## A15 Mo3Al in Pm-3n
r²SCAN results
ΔEf: -0.26 eV atom⁻¹

## Ba2ZnN2 in I4/mmm, (110) surface
r2SCAN+rVV10 results
ionisation potential (IP) with the slab's exchange-correlation functional: 2.91 eV
electron affinity χ at the slab's level of theory: 2.25 eV

## Cu4HgCdS4 in C2
r²SCAN results
calculated lowest direct bandgap: 0.29 eV

## Ca3La8N9H2 in C2/m, (40-3) surface
r2SCAN+rVV10 results
electron work function: 2.00 eV

## YGeCl5 in C2/m, (001) surface
r2SCAN+D4 results
ionization energy: 6.54 eV

## MgScRhO4 in Imma
r²SCAN results
ΔEf: -2.54 eV atom⁻¹

## MnTh2N3 in Immm
r²SCAN results
ΔEf: -1.56 eV atom⁻¹

## Sc2In2Zr3N4 in R-3m
r²SCAN results
ΔEf: -1.56 eV atom⁻¹

## hexagonal (2H) SiC of thickness 10 µm and dopant concentration 1·10¹⁶ cm⁻³
Quantum ESPRESSO (PBE) results
remark: an upper limit
tunneling current density at breakdown (log10): -20 A/cm²

## Ra2CuO2I (10-17) in R-3m
r2SCAN+rVV10 results
γ_surf: 0.47 J/m^2

## BaAl2Te4 in P4/nbm
r2SCAN+rVV10 results
mean atomic volume: 35.0 Å³/atom
experiment: volume = 34.77 Å³/atom (diffraction)

## gallium-doped silicon with a dopant concentration of 10^20.25 cm⁻³, grown at 900 °C under a hydrogen partial pressure of 10^0 bar and subsequently annealed at 725 °C
VASP (PBEsol with hybrid band edges) results
log₁₀(p/cm⁻³): 20.24
log10 of the compensating charge concentration in cm⁻³: 17.96
supersaturation in energy terms: 0.378 eV

## fourfold-coordinated O adjacent to Nb and Si in HfO2 at Δμ(O) = −3 eV
HSE06 results
remark: Fermi level 2 eV below the conduction edge
defect formation energy: 2.64 eV

## Li4TeO5 in P-1
PET-MAD corrected by r2SCAN, by classical dynamics results
remark: an upper limit
log₁₀ Dtr of Li (or upper bound) at 600 K for a vacancy fraction of 2% on its sublattice (classical MD, DFT-corrected potential): -7.24 cm²/s
log₁₀ σ_Li (ionic, 600 K, 2% of Li sites vacant, value or upper limit): -1.99 log₁₀ of S/cm

## SmSI in R-3m
rev-vdW-DF2 results
remark: 4f moments left out
net magnetization: 0.00 Bohr magnetons per atom

## α-NdIr2Si2
r²SCAN results
ΔEf: -1.15 eV atom⁻¹

## Ba defect in Ga24In12N36 (layer thickness 25 nm)
VASP (PBE+U) results
trap level above the valence band edge: 0.9872 eV
Eb (electron capture): 0.228 eV
log10 of the Shockley–Read–Hall lifetime: -7.19 s
η_IQE(J = 1000 A/cm²): 57.4 %

## MgZn2F6 in P-31m
r2SCAN+rVV10 results
density: 4.53 g cm⁻³
energy above the convex hull of competing phases: 30 meV/atom
cohesive energy: 4.15 eV atom⁻¹

## AcPdGe (10-12) in P6_3/mmc
r²SCAN results
γ_surf: 0.92 J/m^2

## PdS6Cl2 in P21/c, (100) surface
r2SCAN+rVV10 results
ionization potential (semilocal DFT): 6.81 eV
electron affinity (semilocal DFT): 4.88 eV

## BaAsSe3 in P2_1/c
r2SCAN+rVV10 results
ΔEf: -1.09 eV atom⁻¹

## KMgH3 in Pm-3m
r²SCAN results
Eb (hydrogenic donor): 87.07 meV
hydrogenic donor radius: 9.8 Å
static permittivity εs in the screened Coulomb potential of a point charge: 8.4

## ZrV2Ru5Ge2 in R-3m
r²SCAN results
net magnetization: 0.00 Bohr magnetons per atom

## InSe with 10^20.2 cadmium dopant atoms per cubic centimetre, synthesized at 650 °C with the anion share set to 0.6
Our DFT code (r2SCAN) results
log₁₀(p/cm⁻³): 18.76
log10 of the compensating charge concentration in cm⁻³: 19.8
base-10 logarithm of the equilibrium solubility in cm⁻³: 18.27
supersaturation in energy terms: 0.388 eV

## AlSb (1 µm, 1e15 cm⁻³ doping)
VASP (PBE) results
remark: an upper limit
tunneling current density at breakdown (log10): -20 A/cm²

## Ca4Bi2Te in Pbam
r2SCAN+rVV10 results
mean atomic volume: 34.8 Å³/atom

## KNa3O2 in C2/m
r²SCAN results
ΔEf: -1.21 eV atom⁻¹

## geikielite (MgTiO3) in R-3
r2SCAN+rVV10 results
density: 3.93 g cm⁻³
energy above the convex hull of competing phases: -29 meV/atom
cohesive energy: 6.35 eV atom⁻¹
experiment: density = 3.85 g/cm³ (hexagonal, 298 K)

## NaMoO2(PO4) in Fddd, compare: structure
PBEsol against the same structure results
ΔE (PBEsol) with respect to the trial's reported lower-lying structure: 22 meV/atom

## Pd3PaSe4 in P4_2/mmc
r2SCAN+rVV10 results
mean atomic volume: 21.1 Å³/atom

## AlN: AlN with 2 C and 1 H added, structure 2b13ea
Our DFT code (PBEsol) results
energy difference ΔE with respect to the starting configuration: -4.13 eV

## CsAc2Ag5Sn (0001) in P-6m2, alternative termination
r²SCAN results
γ_surf: 0.37 J/m^2